| Compound | Symmetry | Case | Functional | Remark | net spin moment [Bohr magnetons per atom] | measured |
|---|---|---|---|---|---|---|
| Cu2CrSbTe4 | R-3m | 2 + 2 superlattice | r2SCAN | - | 0.38 | - |
| In$_{2}$MnMo$_{3}$C$_{2}$ | P3m1 | - | r2SCAN | - | 0.26 | - |
| full-Heusler SnCo$_{2}$Mn | - | - | PBEsol | - | 1.25 | saturation moment per atom = 1.27 μB (saturation magnetisation) |
| Sc4CoZnAl2 | R-3m | - | BEEF-vdW | - | 0.08 | - |
| UAsS | P4/nmm | - | OFR2 | - | 0.77 | saturation moment per atom = 0.39 μB (4.2 K, spontaneous moment from easy-axis magnetisation) |
| GaAlCo$_{4}$Fe$_{2}$ | P4/nmm | (2+2) SL | PBEsol+SOC | - | 1.24 | - |
| RuCoFeGe | F-43m | (1+1) SL | r2SCAN | - | 1.25 | RuCoFeGe (F-43m): saturation moment per atom = 1.25 μB (5 K, isothermal magnetisation) |
| CeSeCl | P4/nmm | - | r2SCAN | - | 0.33 | - |
| UCaSi$_{4}$ | Pmma | (2+2) SL | PBEsol+SOC | not the ground state | 0.18 | - |
| Mn₄Al₂InGa | P4/mmm, No. 123 | 1 + 1 superlattice | HSE06 | - | 1.73 | - |
| Co$_{4}$DyLaB$_{2}$C$_{2}$ | Amm2 | (1+1) SL | r2SCAN+SOC | not the ground state | 0.48 | - |
| RhIrFe$_{2}$Ti$_{4}$ | P4/nmm | (2+2) SL | PBEsol | - | 0.17 | - |